According to LDA, a (110)-oriented surface of ZnSe (slab thickness = 8.0 Å) has a valence band maximum below the vacuum level of 5.91 eV. Experiment gives it an ionisation energy of 6.82 eV ((110) face).

At the GGA-PBEsol level, a (11-20)-oriented slab of TlPb (roughly 10 Å in thickness, a {110} face of the cubic parent, outermost lead substituted with indium) shows a density of states N(E) averaged over approximately EF ± 0.2 eV of 0.496 states/eV per atom.